Simulation summary

NaLiBe2Sb2 in No. 164, on the lattice of NaLiBe2As2
functional: optB86b-vdW
calculated band gap: 0.00 eV

CdAs2O6 in P-31m, on the lattice of MgAs2O6
functional: SCAN0
calculated band gap: 5.72 eV

NaIrS2 in P-3m1
functional: GGA-PBEsol
lowest optical phonon at the zone centre (negative if imaginary): 117.2 cm⁻¹
mean lattice thermal conductivity at 300 K: 15.86 W/(m K)
lattice thermal conductivity across the c axis at 300 K: 22.59 W/(m K)
lattice thermal conductivity along the c axis at 300 K: 2.406 W/(m K)
mean lattice thermal conductivity at 300 K with a single isotope of each element: 15.99 W/(m K)

LaCu2GaGe in No. 107
functional: DFT-LDA
volume: 17.3 Å³ per atom

Mg2NiO3 in No. 71, -1.5% uniaxial strain along [100]
functional: r²SCAN
volume: 9.1 Å³ per atom

SnSiO4 in Cmmm, -4.5% biaxial strain in the (001) plane
functional: DFT-LDA
calculated smallest direct gap: 2.778 eV

Zr4InSnN2 in P-6m2
functional: HSE
calculated band gap: 0.00 eV

CsCl-type LuZn
functional: mBEEF
volume: 21.1 Å³ per atom
lab value: volume = 21.27 Å³/atom (diffraction)